| formula | space group | system | theory | cell volume per atom [Å³/atom] | experiment |
|---|---|---|---|---|---|
| Hf₂NbCN₂ | P3̄m1, #164 | - | SevenNet-0 (machine-learned potential) | 11.8 | - |
| Fe7Pt8Pd | Cmmm | - | DFT-PBEsol | 13.6 | - |
| ThCr2Si2-type LaCo₂P₂ | - | - | SevenNet-0 (machine-learned potential) | 16.0 | - |
| Ba₂TiMoO₆ | P4/mmm, #123 | under biaxial strain of -1.5% in the (001) plane | DFT-PBE | 13.0 | - |
| HfZr₂Nb₂N₅ | I4mm, #107 | under 5 GPa pressure | MS2 | 11.1 | - |
| CrRuB | Pmma, #51 | - | DFT-PBE | 10.4 | - |
| InFe₃O₆ | R3, #146 | - | SevenNet-0 (machine-learned potential) | 11.3 | - |
| Ti₃Mo₃Al₂C₄ | P3m1, #156 | - | DFT-PBE | 12.5 | - |
| RbNiHfO₄ | Imm2, #44 | - | PBE+U | 20.2 | - |
| Fe₂CoAu | P4/mmm, #123 | under biaxial strain of -4.5% in the (110) plane | EAM (force field) | 11.8 | - |
| TiMoN₂ | P3m1, #156 | under biaxial strain of +1.2% in the (0001) plane | DFT-PBE | 10.1 | - |
| In₂PAs | R3m, #160 | - | MACE-MPA-0 (machine-learned potential) | 28.1 | - |
| alpha-Zr | P63/mmc | -2.4% biaxial strain in the (0001) plane | ADP (force field) | 22.8 | unstrained Zr (P63/mmc): volume 23.28 Å³/atom (diffraction) |
| LiAlNb₂O₆ | Pmm2, #25 | - | DFT-r2SCAN | 11.5 | - |
| Ba3Ru2O7 | I4/mmm | -2% uniaxial strain along [001] | DFT-PBEsol | 13.9 | - |
| InBAsSb | Pmm2, #25 | - | DFT-PBE | 23.7 | - |